## cubic RhPSe in P2_13
r2SCAN+rVV10 results
crystal density: 7.21 g/cc
E_compound − E_competing phases: 19 meV atom⁻¹
E_coh per atom: 4.78 eV per atom
observed: density = 7.26 g/cm³ (pyrite type, 298 K, ordered, X-ray density)

## cubic Sc6ZnAlO2 in Fm-3m
DFT-PBE results
net spin moment: 0.0 μB/atom

## cubic Fe7Ni in Im-3m, transition: Curie
r2SCAN linear response, Monte Carlo results
Curie point from linear-response theory: 1748 K

## monoclinic SrBiO2Cl in P2_1/m, non-spin-polarized
r2SCAN+rVV10 results
crystal density: 5.63 g/cc
E_coh per atom: 4.57 eV per atom

## tetragonal zinc indium telluride (ZnIn2Te4) in I-4
r2SCAN+rVV10 results
average volume per atom: 33 Å³ per atom

## rhombohedral In2Se2S in R-3m
r2SCAN+rVV10 results
crystal density: 5.69 g/cc
E_compound − E_competing phases: 34 meV atom⁻¹
E_coh per atom: 3.43 eV per atom

## rhombohedral BaGe2Br6 in R3
vdW-DF-cx results
formation enthalpy: -1.1 eV per atom

## HgMnTe in P4/nmm
DFT (r2SCAN) results
average volume per atom: 31 Å³ per atom

## rhombohedral GdBi2O4F in R-3m
DFT (r2SCAN) results
theoretical band gap: 3.4 eV

## monoclinic yttrium disulfide (YS2) in P2_1/c
DFT-PBE results
net spin moment: 0.0 μB/atom

## orthorhombic BaSr5O6 in Cmmm
DFT (r2SCAN) results
average volume per atom: 18 Å³ per atom

## orthorhombic BaPb2F6 in Pnma
PBE0 results
average volume per atom: 17 Å³ per atom

## Cu2O(SeO4) in P-1
DFT (r2SCAN) results
formation enthalpy: -0.7 eV per atom

## hexagonal Ta4Ru3B3 in P6_3mc
DFT-PBEsol results
net spin moment: 0.0 μB/atom

## LiGa in Fd-3m
DFT-PBE results
formation enthalpy: -0.3 eV per atom
observed: formation enthalpy = -69 kJ/mol (by direct reaction calorimetry)

## hexagonal Eu3Be2Si4 in P-62m
DFT (r2SCAN) results
average volume per atom: 20 Å³ per atom

## tetragonal Ta2Te in P4/nmm
the learned potential PET-MAD results
E(lowest other structure found) − E(crystal) from an ML potential at its own optimized geometries: 117 meV atom⁻¹

## orthorhombic UO2Cl in Cmcm
r2SCAN+rVV10 results
crystal density: 6.64 g/cc
E_coh per atom: 6.35 eV per atom

## V2NiB2 in P4/mbm
DFT (r2SCAN) results
formation enthalpy: -0.7 eV per atom

## KFe(CN)3 in Fm-3m
r2SCAN+rVV10 results
theoretical band gap: 3.0 eV

## Sr2HfTiO6 in P21/c
DFT (r2SCAN) results
crystal density: 6.46 g/cc
E_compound − E_competing phases: 12 meV atom⁻¹
E_coh per atom: 6.71 eV per atom

## triclinic Na3Fe4O7 in P1
r2SCAN+U results
net spin moment: 0.0 μB/atom

## Rb2K2RuO4 in C2/m
DFT (r2SCAN) results
remark: the magnetic order is undecided
net spin moment: 0.0 μB/atom

## tetragonal KLiF2 in I-42d
r2SCAN+rVV10 results
crystal density: 2.59 g/cc
E_compound − E_competing phases: 55 meV atom⁻¹
E_coh per atom: 4.11 eV per atom

## tetragonal zinc sulphate (ZnSO4) in I-4
DFT-PBE results
average volume per atom: 16 Å³ per atom
observed: ZnSO4 (Pnma): volume = 11.48 Å³/atom (diffraction)

## trigonal ZrVW in P3m1
DFT-PBE results
formation enthalpy: -0.1 eV per atom

## AgUOsO6 in P21
r2SCAN+U results
crystal density: 8.48 g/cc
E_compound − E_competing phases: 58 meV atom⁻¹

## cubic TiAuSn in F-43m
DFT-PBE results
maximum on-site magnetic moment: 0.71 Bohr magnetons
μ0M: 0.15 T
magnitude of the spin polarization at the Fermi level: 86 %
ferromagnetic stabilization energy relative to the lowest competing magnetic order: 2 meV per magnetic atom

## tetragonal K2U3O9 in P4mm
DFT (r2SCAN) results
maximum on-site magnetic moment: 0.92 Bohr magnetons
μ0M: 0.00 T
ferromagnetic stabilization energy relative to the lowest competing magnetic order: -13 meV per magnetic atom

## tetragonal VW9 in I4/mmm
DFT (r2SCAN) results
crystal density: 18.10 g/cc
E_compound − E_competing phases: -5 meV atom⁻¹
E_coh per atom: 7.68 eV per atom
Fermi-level density of states: 0.39 per eV per atom

## orthorhombic MnBrCl in Pmn2_1
r2SCAN+U results
maximum altermagnetic spin splitting: 0.24 eV
average AM spin splitting: 0.057 eV
stabilization energy of the best altermagnetic state over the best non-altermagnetic state: 10.9 meV per magnetic atom

## PtSnS in Pmn21
DFT-PBE results
net spin moment: 0.0 μB/atom